formula & symmetry & system & functional & remark & result & measured \\
\hline
SrPtGa2Si & I4mm & - & DFT-HSE06 & - & theoretical Eg 0.00 eV & - \\
SrCaZnAs2 & Cmc2_1 & -0.8% biaxial strain parallel to (100) & DFT-PBEsol & without LO-TO splitting & top zone-centre optical mode 261 cm^-1 & - \\
Cs2KRbCa4Sb4 & I4mm & - & DFT (LDA) & - & mean atomic volume 38.4 A^3/atom & - \\
Ag2HgSiS2Se2 & Fmm2 & - & PET-MAD-S 1.6+D3(BJ) (machine-learned potential) & without LO-TO splitting & top zone-centre optical mode 477 cm^-1 & - \\
MgLa3O & Pm-3m & - & DFT-PBEsol & - & bulk modulus 62 GPa & - \\
ZrNbRu & I4mm & - & r2SCAN+SOC & - & mean atomic volume 17.7 A^3/atom & - \\
B1 cesium fluoride & - & - & PET-OMAD-S (machine-learned potential) & - & mean atomic volume 26.3 A^3/atom & volume 27.11 Å³/atom (diffraction) \\
K2InCoO4 & Cm & - & DFT-HSE06 & - & average In-site bond length (4 nearest neighbors) 2.059 Å & - \\
hR24-tungsten triboride & - & - & PET-OMat-S (machine-learned potential) & - & c44 245.8 GPa; VRH Poisson's ratio 0.197; longitudinal wave velocity of the polycrystalline aggregate 7.863 km/s; transverse sound velocity vt of the polycrystalline aggregate 4.832 km/s; ΘD (elastic) 756.6 K & - \\
CaCuP & P6_3/mmc & - & DFT-r2SCAN & - & mean atomic volume 18.3 A^3/atom & - \\
chalcopyrite CuBS2 & - & +2% biaxial strain parallel to (110) & DFT-PBEsol & without LO-TO splitting & top zone-centre optical mode 646 cm^-1 & - \\
BaCdGa3 & I-4m2 & - & DFT-HSE06 & - & minimum optical phonon frequency ω_min at the Γ point (imaginary modes negative) 63.92 cm^-1 & - \\
BaMgBiF & P4/nmm & - & PBEsol0 & - & theoretical Eg^dir 2.208 eV & band gap 0.9 eV (LaOAgS-type (1111) tetragonal, powder, diffuse reflectance) \\
Na2Mg2SbP & P4mm & 1 + 1 superlattice & DFT-PBEsol & - & transverse sound velocity vt of the polycrystalline aggregate 2.620 km/s; ΘD (elastic) 300.4 K & - \\
Pd4Zn2GaSn & P4/mmm & - & DFT-HSE06 & - & theoretical Eg 0.00 eV & - \\
Cd2HgZnSe2S2 & Pmm2 & - & DFT-HSE06 & - & mean atomic volume 25.8 A^3/atom & - \\
AgTeF6 & Fm-3m & - & r2SCAN+D3(BJ) & - & density of states within about 0.2 eV of the Fermi energy 0.180 states/eV per atom & - \\
Zr3SeTe5 & P3m1 & +1.6% biaxial strain in the (0001) plane & rVV10 & without LO-TO splitting & top zone-centre optical mode 209 cm^-1 & - \\
NiAs-type barium oxide & P6_3/mmc & - & DFT-PBEsol & - & mean atomic volume 19.9 A^3/atom & - \\
strontium thioaluminate & I422 & - & WC & - & mean atomic volume 22.7 A^3/atom & - \\
GaAlBP3 & P3m1 & at 16 gigapascals & DFT-r2SCAN & - & mean atomic volume 15.4 A^3/atom & - \\
Hf2SnS2Se4 & P3m1 & - & rVV10 & - & directionally averaged hole effective mass (harmonic mean) 0.278 m0 & - \\
ScLaRu2Sn2 & P4mm & - & DFT-HSE06 & - & theoretical Eg 0.00 eV & - \\
niobium(V) oxide & C2/m & uniaxial strain ∥ [100]: +1.6% & SOGGA11 & doubtful: it relaxed to a cell whose proportions differ from the given one's by over 8% & strain energy 0.300 meV atom⁻¹; longitudinal stress in uniaxial tension (+) or compression (−) 0.719 GPa & - \\
LaPbO & P4/nmm & - & r2SCAN+rVV10 & doubtful & density of states within about 0.4 eV of the Fermi energy 0.276 states/eV per atom & - \\
Au3Ag2 & C2/m & +2.4% biaxial strain in the (001) plane & r2SCAN+rVV10 & - & density of states within about 0.2 eV of the Fermi energy 0.249 states/eV per atom; mean in-plane normal stress in the tension-positive convention 2.337 GPa & - \\
KTlS2 & I4/mcm & - & DFT-r2SCAN & - & E_f -0.80 eV per atom & - \\
BaTiV2O8 & P-3m1 & - & DFT-r2SCAN & - & mean atomic volume 15.6 A^3/atom & - \\
Cd2Sn2SSe2Te & Pmm2 & lattice fixed to that of Sn2Pb2SSe2Te & DFT-r2SCAN & without LO-TO splitting & top zone-centre optical mode 205 cm^-1 & - \\
Mg3Zn2Sn & P4/mmm & - & SOGGA & - & minimum optical phonon frequency ω_min at the Γ point (imaginary modes negative) 53.21 cm^-1 & - \\
Ti2MoNi & Fm-3m & - & PET-OMat-S (machine-learned potential) & - & mean atomic volume 14.5 A^3/atom & - \\
NbOCl2Br & C2/m & - & HSE06+D3(BJ) & - & electron effective mass m* 1.06 m0 & - \\